1. W2MoN3 in P-6m2, neutral Mo vacancy, 24-atom cell, from the pure elements: PBEsol (remark: doubtful: it includes the strain energy of another functional's geometry) E_f -0.89 eV
2. Al3GaO6 in R3, neutral Al vacancy (site 3 of 3), 40-atom cell: PBEsol calculated max. energy gap near E_F 4.523 eV, calculated ε(lowest unoccupied) − ε(highest occupied) 0.000 eV [measured: Al3GaO6 (alloy, R-3c): band gap 7.88 eV (film, XPS energy-loss onset)]
3. orthorhombic TaWMoSi6 in Fmm2, no. 42, V_{Si}^0 center (next to 1 Mo, 5 Si, 3 Ta and 1 W), supercell size: 27 atoms, reference: pure elements: WC (remark: doubtful: it includes the strain energy of another functional's geometry) E_f 3.21 eV
4. fluorite-type LuH2 in Fm-3m, (110) surface, 8.8 Å film: PBEsol specific surface energy 1.42 J m⁻²
5. orthorhombic Mg6SiGe2 in Immm, no. 71, (100)-oriented surface, 9.1 Å thick layer: HSE06 EA 3.22 eV
6. TiO2 in Pnma: PBE a-axis lattice constant 5.986 Å, lattice parameter b 3.776 Å, cell length c 9.061 Å
7. trigonal PtZnSn2 in P-3m1, no. 164: PET-MAD-S 1.6 (machine-learned potential) volume 21.2 Å³/atom
8. wurtzite ZnO in P63mc, (10-10) surface, 8.4 Å film: HSE06@PBE VBM depth below vacuum 7.34 eV [measured: ionisation energy 7.82 eV ((10-10) face)]
9. hexagonal diamond Si in P63/mmc, (0001) surface, 19.1 Å film, hydrogen-capped: HSE06 calculated lowest direct bandgap 1.848 eV [measured: bulk Si (Fd-3m): smallest direct gap 3.5 eV (298 K, at zone centre)]
10. tetragonal SiC3 in P-4m2, no. 115: MACE-MPA-0 (machine-learned potential) (remark: doubtful: the cell and its end members may not have kept one structure) mixing energy relative to C and Si in the Fd-3m structure 428.4 meV per atom
11. monoclinic ordered Sn0.5Si2Ge0.5C2 in Cm, no. 8: PET-OMAD-S (machine-learned potential) volume 13.0 Å³/atom
12. orthorhombic TiCrO4 in Pmn2_1, no. 31, (100)-oriented surface, 4.4 Å thick layer: PET-OMat-S (machine-learned potential) specific surface energy 1.18 J m⁻²
13. Ni2TlS2, (101) thin film, t ≈ 7 Å, outermost S atoms replaced with Te: PBEsol average DOS within approximately ±0.2 eV of the Fermi level 1.015 states/eV per atom
14. orthorhombic CoNiSi2 in Pmn2_1, no. 31: PBE a-axis lattice constant 3.159 Å, lattice parameter b 5.221 Å, cell length c 5.801 Å, theoretical density 6.032 g/cm³, average nearest-neighbor distance 2.278 Å, minimum interatomic distance 2.264 Å
15. orthorhombic ordered In0.5Ga0.5P in Pmn2_1, no. 31, (100)-oriented surface, 4.0 Å thick layer: MACE-MPA-0 (machine-learned potential) specific surface energy 0.54 J m⁻²
16. KCl, (110)-oriented surface, 6.6 Å thick layer: LDA EA 1.15 eV [measured: KCl (Fm-3m): electron affinity 0.4 eV]
17. CuAu-ordered GaAs0.5P0.5: HSE06 (remark: doubtful: it includes the strain energy of another functional's geometry) mixing enthalpy with respect to F-43m GaP and F-43m GaAs 8.498 meV per atom
18. cubic SrF2 in Fm-3m, no. 225, (111)-oriented surface, 10.0 Å thick layer: PW91 EA 0.63 eV
19. monoclinic Hf4CN3 in C2/m, no. 12, (010)-oriented surface, 6.4 Å thick layer: PBEsol specific surface energy 3.34 J m⁻²
20. trigonal ordered HfS1.5Se0.5 in P3m1, no. 156, As_{S} center (site 3 of 3), 1 out of 12: vdW-DF-cx (remark: doubtful) net spin magnetic moment per cell 0.202 μB, largest on-site spin moment 0.056 μB
21. monoclinic NbW2S6 in Cm, no. 8, 2D sheet, 1L nanosheet: r2SCAN average DOS within approximately ±0.2 eV of the Fermi level 0.303 states/eV per atom
22. cubic ordered Ba0.5Sr0.5CrO3 in Fm-3m, no. 225, Ta_{Cr} center, 1 out of 8: PBEsol net spin magnetic moment per cell 1.112 μB, largest on-site spin moment 1.858 μB
23. monoclinic ordered In0.2Ga0.2Al0.6P0.4As0.6 in Cm, no. 8: PBE+D3(BJ) m_e* 0.09 m_0
24. hexagonal ZrMoN2 in P-6m2, no. 187, (11-20)-oriented surface, 9.0 Å thick layer: BLYP vacuum work function 3.50 eV
25. orthorhombic Cu2WS2Se2 in Cmm2, no. 35, 2D sheet, 2L: PET-MAD-S 1.6+D3(BJ) (machine-learned potential) cleavage energy E_cl 0.38 J m⁻²
26. WMoS4 in P-6m2, neutral Mo interstitial, 24-atom cell, from the pure elements: vdW-DF2 (remark: doubtful: it includes the strain energy of another functional's geometry) E_f 3.75 eV
27. orthorhombic La4N2Se3 in Pnnm, no. 58, (100)-oriented surface, 10.8 Å thick layer: PBE EA 3.45 eV
28. orthorhombic PbO in Pmn2_1, no. 31, 2D sheet, 2L: HSE06@PBE VBM depth below vacuum 5.52 eV
29. GaSb, (110) thin film, t ≈ 9 Å, outermost Sb atoms replaced with As: PBEsol average nearest-neighbor distance 2.524 Å, z_max − z_min of the atomic positions 6.561 Å, substituent–host nearest-neighbor distance in the film 2.467 Å
30. In2GaPAs2 in P1, neutral In-on-Ga antisite (next to 3 As and 1 P), 24-atom cell: PW91 calculated ε(lowest unoccupied) − ε(highest occupied) 0.000 eV
31. monoclinic LiGaCl4 in C2/m, no. 12, 2D sheet, 1L nanosheet: HSE06@PBE EA 4.17 eV
32. rhombohedral Li2NbVF6 in R3, no. 146: PBEsol (remark: doubtful) m_e* 2.72 m_0